| Formula | Space group | System | Theory | Result | measured |
|---|---|---|---|---|---|
| orthorhombic copper zinc silicon sulfide | - | - | PBEsol | V/N 17.6 Å3/atom | volume 18.26 Å³/atom (296 K, diffraction) |
| Ga$_{4}$Al$_{4}$N$_{7}$P | #8 | (010) plane strained biaxially by +2.4% | PBE | theoretical band gap 0.00 eV | - |